delafossite AgInO2 (R-3m), +0.5% biaxial strain in the (0001) plane | GGA-PBEsol | lattice parameter along the a axis 3.291 Å | c-axis length 18.78 Å | density 7.203 g/cm³ | average nearest-neighbor distance 2.093 Å | minimum first-shell distance around Ag 2.065 Å | longest center-to-vertex distance in the Ag coordination polyhedron 2.065 Å [measured: unstrained AgInO2 (3-layer polytype, R-3m): a = 3.277, c = 18.887 Å (powder XRD)]
L11 NiCu (R-3m) | GGA-PBE (remark: doubtful) | density of states within about 0.2 eV of the Fermi energy 0.850 states/eV per atom | bare c-axis plasma frequency ωp,c 4.596 eV
chalcopyrite AgAlS2 (I-42d) | DFT-LDA | calculated bandgap energy 1.8 eV [measured: band gap 3.13 eV (chalcopyrite)]
NbVC2 (P3m1), in the unit cell of NbSiC2 | r²SCAN | resistivity–mean free path product in the basal plane 11.93 10⁻¹⁶ Ω m² | ρ × λ parallel to the c axis 5.064 10⁻¹⁶ Ω m²
calcite-type InBO3 | PET-MAD-S 1.6 (machine-learned potential) | lattice thermal conductivity at 300 K, averaged over x, y and z 15.64 W/m-K | lattice thermal conductivity perpendicular to the c axis at 300 K 15.23 W/m-K | c-axis κ_lat at 300 K 16.48 W/m-K | κl,avg (300 K, no isotope scattering) 15.80 W/m-K
TiSiO4 (F-43m) | rigid-ion Morse (force field) | incompressibility 108 GPa
Na2Te (Fm-3m) | PBEsol on HSE06 bands + spin-orbit coupling | one-third of the trace of the electron mobility tensor at 300 K 133.1 cm2/V·s
rock-salt RbH (Fm-3m) | WC | calculated bandgap energy 2.7 eV [measured: band gap 4.91 eV (powder, optical transmission)]